Calculations on 1T-NbSe2 with LDA yield an electronic DOS in a window of about ±0.2 eV centered on the Fermi energy of 0.537 states/eV per atom and an average Fermi velocity of 5.228 10⁵ m/s.
With EV93, we obtain for BaSrAl2F10 (C2) (in the BaSrGa2F10 lattice) a calculated minimum vertical band gap of 6.991 eV.
With r²SCAN, we obtain for Ca2V2Ni11Pd (I4/mmm) a heat of formation of 0.0 eV/atom.
With GGA-PBEsol, we obtain for MoCo2Ni (P4/mmm) (remark: without LO-TO splitting) a top zone-centre optical mode of 252 cm⁻¹.
Calculations on VPt2Se6 (P-3m1) (on the lattice of VPt2S6) with rev-vdW-DF2 yield a net magnetic moment μ of 0.1 Bohr magnetons per atom.
Calculations on LaRuC2 (Cmcm) with MS1 (remark: doubtful: it includes the strain energy of another functional's geometry) yield a heat of formation of -0.2 eV/atom.
With GGA-PBEsol, we obtain for Fe4Pd4Co5 (I4/m) an electronic DOS in a window of about ±0.4 eV centered on the Fermi energy of 0.798 states/eV per atom, a near-E_F spin polarization of -57.82 % and a largest single-site spin moment (m_max) of 2.838 μ_B.
Calculations on TiPt2Al5 (I4/mmm) with EAM (force field) (remark: doubtful: it relaxed to a cell whose proportions differ from the given one's by over 8%) yield a bulk elastic modulus of 127 GPa.
With r²SCAN, we obtain for TaRh2 (C2/m) a calculated E_gap of 0.0 eV.
As measured, unstrained MoTe2 (2H (alpha), P63/mmc) has a band gap of 0.96 eV (77 K, scanning tunneling spectroscopy). With LDA, we obtain for 2H-MoTe2 (P63/mmc) (+4.5% shear strain between [11-20] and [0001]) a calculated E_gap of 0.7 eV.
When MnCo2Ge (Fm-3m) is measured, the saturation moment per atom is 1.25 μB (polycrystal, 4.2 K, magnetisation at 70 kOe). With TASK, we obtain for MnCo2Ge (Fm-3m) a net magnetic moment μ of 1.3 Bohr magnetons per atom.
Calculations on AlB3P3As (Cm) with HSEsol yield a calculated E_gap of 1.2 eV.